First-principles data

Within optB88-vdW, Ge2SiSn2 (Imm2) is found to have a mean atomic volume of 28.3 Å³/atom.
MgFePt2 (P4/mmm) was studied in HSE, where its mean atomic volume equals 15.0 Å³/atom.
NaNbO3 (sodium metaniobate) (P4mm) was studied in GGA-PBEsol, where its mean atomic volume equals 12.3 Å³/atom. In the lab, NaNbO3 (Pbcm) shows a volume of 11.92 Å³/atom (diffraction).
Within MN15-L, half-Heusler IrSbZr is found to have a conduction-band effective mass of 0.67 m0.
Cd4Hg2SeTe5 (P3m1) was studied in PET-OMat-S (machine-learned potential), where its lowest Γ-point phonon frequency excluding acoustic modes (imaginary reported as negative) equals 16.24 cm⁻¹, its mean κ_lat (T = 300 K) equals 1.496 W m⁻¹ K⁻¹, its κL perpendicular to c at 300 K equals 1.483 W m⁻¹ K⁻¹, its phonon thermal conductivity along the c-axis at 300 K equals 1.521 W m⁻¹ K⁻¹ and its mean phonon thermal conductivity κph at 300 K, excluding phonon-isotope scattering equals 1.504 W m⁻¹ K⁻¹.
Within r²SCAN, B4P3Sb (Amm2) (-0.75% [001] uniaxial strain) is found to have a mean atomic volume of 13.1 Å³/atom.
Pd2Pt (Cmcm) (-3% [001] uniaxial strain) was studied in r²SCAN, where its a-axis lattice constant equals 3.993 angstrom, its unit-cell edge length b equals 11.94 angstrom, its cell parameter along the c axis equals 3.771 angstrom, its volumetric mass density equals 15.07 g cm⁻³, its average nearest-neighbour interatomic distance equals 2.732 angstrom and its shortest Pt–X distance (X in the first shell) equals 2.719 angstrom.
Within WC, AuCs2H5 (I4mm) is found to have a theoretical minimum direct energy gap of 1.524 eV.
Within GGA-PBEsol, GeMn3 (I4/mmm) (under biaxial strain of -0.5% in the (100) plane) (remark: not the ground state) is found to have a mean atomic volume of 11.5 Å³/atom.
MgSiO3 (magnesium metasilicate) (Ibam) (+3.38% [001]/[010] shear strain) was studied in r²SCAN (remark: without LO-TO splitting), where its highest phonon wavenumber at q = 0 (without LO–TO splitting) equals 1123 cm⁻¹. When unstrained MgSiO3 (R-3) is measured, the highest zone-centre phonon is 802 cm⁻¹ (powder, 293 K, Raman spectroscopy).
Within HSE, AlBiO4 (Cmmm) is found to have a theoretical minimum direct energy gap of 1.637 eV.
Within MACE-MPA-0 (machine-learned potential), AlLuO6Sc2 (R3) is found to have a modulus of rigidity (Hill average) of 85.51 GPa, a polycrystalline Young's modulus (Hill) of 221.3 GPa, a C11 of 312.5 GPa, a C12 of 143.1 GPa, a C13 of 108.6 GPa and a C33 of 274.7 GPa.